Calculated properties

Co1 Si1 V1 [Pnma], +2% biaxial strain in the (010) plane
functional: r²SCAN
unit-cell edge length a: 6.050 Å
cell parameter along the b axis: 3.440 Å
c-axis length: 6.907 Å
crystallographic density Dx: 6.375 g/cc
nearest-neighbor distance averaged over all atoms: 2.320 Å
shortest Si–X distance (X in the first shell): 2.226 Å
measured: Co1 Si1 V1 (Pnma): a = 5.954, b = 3.596, c = 6.856 Å (293 K, diffraction, on the paper's own axes)

Fe2 Mn1 Ni2 Pd1 [Pmmm], at 1.5 GPa
functional: PBEsol
unit-cell edge length a: 2.559 Å
cell parameter along the b axis: 3.547 Å
c-axis length: 7.629 Å
crystallographic density Dx: 9.360 g/cc
nearest-neighbor distance averaged over all atoms: 2.460 Å
shortest Pd–X distance (X in the first shell): 2.559 Å

ordered FeGa0.2Al0.8 [P4/mmm]
functional: PBEsol
unit-cell edge length a: 2.849 Å
c-axis length: 14.22 Å
crystallographic density Dx: 6.571 g/cc
nearest-neighbor distance averaged over all atoms: 2.461 Å

S [P21/c], -2.4% biaxial strain in the (100) plane
functional: r2SCAN+D3(BJ)
unit-cell edge length a: 9.934 Å
cell parameter along the b axis: 7.513 Å
c-axis length: 9.102 Å
crystallographic density Dx: 2.239 g/cc
nearest-neighbor distance averaged over all atoms: 2.002 Å
shortest S–X distance (X in the first shell): 1.974 Å
measured: S (P21/c): a = 9.68, b = 7.641, c = 9.409 Å (163 K, X-ray structure analysis, on the paper's own axes); unstrained S (monoclinic, P21/c): density 1.98 g/cm³

Ag1 C2 Cu1 N2 O2 [P-1]
functional: r2SCAN+D3(BJ)
unit-cell edge length a: 3.954 Å
cell parameter along the b axis: 5.420 Å
c-axis length: 5.543 Å
crystallographic density Dx: 3.822 g/cc
nearest-neighbor distance averaged over all atoms: 1.417 Å

HfSe3 [P21/m]
functional: HSE06+D3
unit-cell edge length a: 5.367 Å
cell parameter along the b axis: 3.709 Å
c-axis length: 9.605 Å
crystallographic density Dx: 7.275 g/cc
nearest-neighbor distance averaged over all atoms: 2.520 Å
β angle of the conventional unit cell: 97.34 degrees
measured: a = 5.379 Å (295 K, powder X-ray diffraction, on the paper's own axes)

Hf1 Mo3 N6 V2 [P3m1]
functional: r²SCAN
unit-cell edge length a: 2.857 Å
c-axis length: 16.70 Å
crystallographic density Dx: 9.177 g/cc
nearest-neighbor distance averaged over all atoms: 2.128 Å

Ca1 Ni1 Si2 [P63/mmc], +2% uniaxial strain along [0001]
functional: r²SCAN
unit-cell edge length a: 3.848 Å
c-axis length: 10.90 Å
crystallographic density Dx: 3.680 g/cc
nearest-neighbor distance averaged over all atoms: 2.497 Å
shortest Si–X distance (X in the first shell): 2.318 Å
maximum first-shell bond length around silicon: 2.587 Å

Co2 Ni1 Pt1 Ti2 W2 [Cmmm], +1% biaxial strain in the (001) plane
functional: r²SCAN
unit-cell edge length a: 7.414 Å
cell parameter along the b axis: 7.627 Å
c-axis length: 3.842 Å
crystallographic density Dx: 12.77 g/cc
nearest-neighbor distance averaged over all atoms: 2.599 Å
shortest Pt–X distance (X in the first shell): 2.659 Å

Pb3 S1 Te4 Zn2 [R3m]
functional: r²SCAN
unit-cell edge length a: 4.323 Å
c-axis length: 57.75 Å
crystallographic density Dx: 6.901 g/cc
nearest-neighbor distance averaged over all atoms: 2.830 Å
shortest Zn–X distance (X in the first shell): 2.628 Å
maximum first-shell bond length around zinc: 3.523 Å

Re1 Te2 [P63/mmc]
functional: rev-vdW-DF2
unit-cell edge length a: 3.679 Å
c-axis length: 13.33 Å
crystallographic density Dx: 9.387 g/cc
nearest-neighbor distance averaged over all atoms: 2.702 Å
shortest distance between rhenium and a neighbouring atom: 2.702 Å
measured: Re1 Te2 (orthorhombic, Pbca): density 9.712 g/cm³ (calculated from lattice constants)

Ge6 Nb1 V2 [C222]
functional: r²SCAN
unit-cell edge length a: 4.872 Å
cell parameter along the b axis: 8.380 Å
c-axis length: 6.631 Å
crystallographic density Dx: 7.736 g/cc
nearest-neighbor distance averaged over all atoms: 2.593 Å

C24H16S2 [P21/c], at 0.5 GPa
functional: HSE06+D3
unit-cell edge length a: 6.006 Å
cell parameter along the b axis: 7.395 Å
c-axis length: 18.49 Å
crystallographic density Dx: 1.530 g/cc
nearest-neighbor distance averaged over all atoms: 1.201 Å
shortest C–X distance (X in the first shell): 1.083 Å
measured: C24H16S2 (P21/c): a = 6.148, b = 7.535 Å (single crystal, 293 K, single-crystal X-ray diffraction, on the paper's own axes)

Co3 S2 Sn2 [R-3m]
functional: PBEsol
unit-cell edge length a: 5.290 Å
c-axis length: 12.98 Å
crystallographic density Dx: 7.574 g/cc
nearest-neighbor distance averaged over all atoms: 2.282 Å
shortest Sn–X distance (X in the first shell): 2.645 Å
maximum first-shell bond length around tin: 2.833 Å
measured: a = 5.364, c = 13.166 Å (298 K, neutron powder diffraction), density 7.29 g/cm³ (rhombohedral, 123 K, calculated from X-ray cell)

O5 Pd1 Ra1 Sr2 [Immm], -0.8% uniaxial strain along [010]
functional: r²SCAN
unit-cell edge length a: 3.993 Å
cell parameter along the b axis: 5.984 Å
c-axis length: 11.75 Å
crystallographic density Dx: 6.953 g/cc
nearest-neighbor distance averaged over all atoms: 2.237 Å
shortest Ra–X distance (X in the first shell): 2.974 Å

C2H6Cl5SeTa [Cmc21], +2% biaxial strain in the (001) plane
functional: HSE06+D3
unit-cell edge length a: 8.332 Å
cell parameter along the b axis: 12.34 Å
c-axis length: 10.77 Å
crystallographic density Dx: 2.802 g/cc
nearest-neighbor distance averaged over all atoms: 1.633 Å
shortest Cl–X distance (X in the first shell): 2.289 Å